Compound & Symmetry & System & Functional & Remark & Volume [Å³/atom] & measured \\
\hline
Fe3CoMn2 & P4/mmm & at 5 GPa & r²SCAN & doubtful & 11.3 & - \\
NbRu2Cu & P4/mmm & - & PET-OMat-S (machine-learned potential) & - & 14.3 & - \\
tetragonal Pd4Zn2AgSn & P4/mmm & - & GGA-PBEsol & - & 15.2 & - \\
hexagonal TiSn2C3 & P63mc & - & PET-MAD-S 1.6+D3(BJ) (machine-learned potential) & - & 14.9 & - \\
W2Ti & Cmmm & - & PET-OMat-S (machine-learned potential) & - & 16.1 & - \\
trigonal ordered Ba0.5Sr0.5 & P-3m1 & - & LDA & - & 51.4 & - \\
orthorhombic MoRu3 & Pmm2 & - & OFR2 & - & 13.9 & - \\
rhombohedral AuInSe2 & R-3m & - & PET-OMAD-S (machine-learned potential) & - & 27.2 & - \\
orthorhombic ordered HgSe0.75S0.25 & Amm2 & -3% uniaxial strain along [010] & AM05 & - & 28.7 & - \\
tetragonal Mg3Sc4Ru & P4/mmm & - & HSE & - & 21.8 & - \\
tetragonal Ga2S3 & I41md & - & GGA-PBEsol & - & 24.0 & Ga2S3 (Cc): volume = 21.34 Å³/atom (294 K, diffraction) \\
orthorhombic HfTaN & Cmmm & - & r2SCAN+SOC & - & 14.3 & - \\